First-principles data

Task: estimate the optB88-vdW result for a (100)-oriented surface of Ti₂CN in No. 59 (9.0-Å-thick slab).
Answer: WF 3.90 eV

Task: estimate the HSE06@PBE result for KSrCO₃F in No. 187.
Answer: computed maximum gap around the Fermi energy 6.002 eV and computed highest occupied to lowest unoccupied eigenvalue gap 6.002 eV
Measurements on KSrCO3F (P-6m2) find an optical gap of 6.36 eV (single crystal, UV transmission cut-off wavelength).